Calculated properties

Compound  Space group  Case  Method  Remark  Result  experiment
PbCaF6  Fm-3m, no. 225  In on the Pb site, on 1 of 4 sublattice sites  r²SCAN+rVV10  -  calculated largest gap near EF 4.323 eV; calculated energy gap between occupied and unoccupied states 0.000 eV  -
BiAgSrSe3  P2_1/m, no. 11  neutral Bi vacancy, periodic cell with 24 atoms  r²SCAN+D3(BJ)-ATM  -  calculated largest gap near EF 1.736 eV; calculated energy gap between occupied and unoccupied states 0.000 eV  -
Cu2MgSiS4  Pmn2_1, no. 31  As on the Si site, on 1 of 4 sublattice sites  LDA  -  calculated largest gap near EF 1.308 eV; calculated energy gap between occupied and unoccupied states 0.000 eV  undoped Cu2MgSiS4 (orthorhombic, Pmn21): band gap 3.2 eV
orthorhombic Ba2SiO4  Pnma  Ca substituting for Ba (7-fold site), 1 in 8  r2SCAN  -  calculated largest gap near EF 5.413 eV; calculated energy gap between occupied and unoccupied states 5.413 eV  -
ordered Ge0.625Si0.375  Pm, no. 6  Ga on the Si site (site 2 of 3), on 1 of 24 sublattice sites  r2SCAN  -  calculated largest gap near EF 0.421 eV; calculated energy gap between occupied and unoccupied states 0.000 eV  -
Mn2PbI6  C2/m, no. 12  neutral I vacancy (next to 1 Mn and 2 Pb), periodic cell with 36 atoms  HSE06+D3(BJ)  -  calculated largest gap near EF 1.328 eV; calculated energy gap between occupied and unoccupied states 1.060 eV; total magnetic moment per cell 39 μ_B; largest local spin magnetic moment μ_spin 4.551 μ_B  -
ordered Ga0.6Al0.4P0.4As0.6  Cm, no. 8  Si on the Al site (site 2 of 2), on 1 of 6 sublattice sites  HSE06  -  calculated largest gap near EF 2.009 eV; calculated energy gap between occupied and unoccupied states 0.000 eV  -
Sc3InAl4N8  Pm  neutral Al vacancy (site 3 of 4), 48-atom cell  HSE06  -  calculated largest gap near EF 1.689 eV; calculated energy gap between occupied and unoccupied states 0.595 eV; total magnetic moment per cell 3 μ_B; largest local spin magnetic moment μ_spin 0.587 μ_B  -
SrTiF6  Fm-3m  -  PBEsol  -  calculated largest gap near EF 4.950 eV; calculated energy gap between occupied and unoccupied states 4.950 eV  -
monoclinic In2Ge2O7  -  As on the In site, on 1 of 6 sublattice sites  B3LYP  -  calculated largest gap near EF 3.578 eV; calculated energy gap between occupied and unoccupied states 3.578 eV  undoped In2Ge2O7 (C2/m): band gap 4.43 eV
ordered In0.375Ga0.5Al0.125As  Amm2, no. 38  neutral Al on the In site (site 3 of 3), periodic cell with 32 atoms  HSE06  -  calculated largest gap near EF 1.013 eV; calculated energy gap between occupied and unoccupied states 1.013 eV  -
Zr3S2Se4  P3m1  -  SCAN  -  calculated largest gap near EF 0.645 eV; calculated energy gap between occupied and unoccupied states 0.645 eV  -
Ga2SrO4  I-42d, no. 122  neutral O vacancy, periodic cell with 28 atoms  DD-r²SCANH  -  calculated largest gap near EF 4.511 eV; calculated energy gap between occupied and unoccupied states 4.511 eV  undoped Ga2SrO4 (phase not stated): optical gap 4.7 eV (optical absorption)
ordered In0.125Ga0.875P0.25As0.75  Cm, no. 8  Sb on the As site (site 3 of 6), on 1 of 12 sublattice sites  r²SCAN+D3(BJ)-ATM+SOC  -  calculated largest gap near EF 0.589 eV; calculated energy gap between occupied and unoccupied states 0.589 eV  -
AuNa2Sb  Cmcm, no. 63  Ge on the Sb site, with 12.5% germanium  HSE06  -  calculated largest gap near EF 0.355 eV; calculated energy gap between occupied and unoccupied states 0.000 eV  -
double perovskite La2MgGeO6  -  As on the O site, on 1 of 18 sublattice sites  r²SCAN+rVV10  -  calculated largest gap near EF 1.580 eV; calculated energy gap between occupied and unoccupied states 0.000 eV  -
tilasite (MgCaAsO4F)  -  Na on the Ca site, on 1 of 4 sublattice sites  HISS  -  calculated largest gap near EF 4.659 eV; calculated energy gap between occupied and unoccupied states 2.555 eV; total magnetic moment per cell 1 μ_B; largest local spin magnetic moment μ_spin 0.450 μ_B  -
Rb4AuICl2  P2/m  -  HISS  -  calculated largest gap near EF 3.796 eV; calculated energy gap between occupied and unoccupied states 3.796 eV  -
MgHN  Ama2  P substituting for N, 1 in 16  DD-r²SCANH  -  calculated largest gap near EF 4.655 eV; calculated energy gap between occupied and unoccupied states 4.655 eV  -
FrTl2F7  Cmmm  neutral F vacancy (5-fold site), 30-atom cell  r²SCAN+D4  -  calculated largest gap near EF 2.477 eV; calculated energy gap between occupied and unoccupied states 0.000 eV  -
Sn3O4  P2_1/c, no. 14  Au on the Sn site (3-fold site), on 1 of 12 sublattice sites  HSE06  doubtful  calculated largest gap near EF 0.456 eV  Sn3O4 (P21/c): band gap 2.46 eV (powder, nanostructure, UV-vis diffuse reflectance)
gamma-Ge3N4  Fd-3m  -  HSE06  -  calculated largest gap near EF 3.442 eV; calculated energy gap between occupied and unoccupied states 3.442 eV  -
Zr2Sn2S5Se3  P3m1  As substituting for S (site 4 of 5), 1 in 20  HSE06+D3(BJ)  doubtful: a hybrid seldom loses a moment, so this one has probably kept a false state from its start  calculated largest gap near EF 1.066 eV; calculated energy gap between occupied and unoccupied states 0.000 eV; total magnetic moment per cell 0.000 μ_B; largest local spin magnetic moment μ_spin 0.000 μ_B  -
cubic CaSiO3 perovskite  Pm-3m  Pd substituting for Si, 7.14% Pd  HSE06  doubtful: the cells may differ in a second way, such as a distortion that only some of them made, so their differences needn't come from the stated change  calculated largest gap near EF 3.379 eV; calculated energy gap between occupied and unoccupied states 3.379 eV  -
IrP2  P2_1/c, no. 14  Sb on the P site (site 2 of 2), with 6.25% antimony  r²SCANh  -  calculated largest gap near EF 1.053 eV; calculated energy gap between occupied and unoccupied states 1.053 eV  undoped IrP2 (arsenopyrite, P21/c): optical gap 1.1 eV (single crystal, 295 K, contains 0.24 wt% Sn and 0.006 wt% Cu, optical absorption)
Zn3Cd3S4Te2  Cm, no. 8  -  HSE06  -  calculated largest gap near EF 1.358 eV; calculated energy gap between occupied and unoccupied states 1.358 eV  -
ordered MgSn0.5Si0.5N2  P2_1, no. 4  -  PBEsol  -  calculated largest gap near EF 2.253 eV; calculated energy gap between occupied and unoccupied states 2.253 eV  -
Ga5InP6  Pmm2, no. 25  -  DD-PBE0+SOC  -  calculated largest gap near EF 1.991 eV; calculated energy gap between occupied and unoccupied states 1.991 eV  -
Ag2CO3  P-6  -  AM05  -  calculated largest gap near EF 0.473 eV; calculated energy gap between occupied and unoccupied states 0.473 eV  Ag2CO3 (monoclinic, P21/m): band gap 2.5 eV
ordered Cd0.375Hg0.375Zn0.25Se  Cmm2, no. 35  neutral Se vacancy (next to 3 Hg and 1 Zn), periodic cell with 32 atoms  HSE06  -  calculated largest gap near EF 1.317 eV; calculated energy gap between occupied and unoccupied states 1.317 eV  -
CoS2O6F2  P-3, no. 147  -  LDA+U  -  calculated largest gap near EF 2.635 eV; calculated energy gap between occupied and unoccupied states 2.635 eV  -
GeSe2  Fdd2  -  LAK  -  calculated largest gap near EF 2.129 eV; calculated energy gap between occupied and unoccupied states 2.129 eV  GeSe2 (amorphous): optical gap 2.2 eV (optical absorption)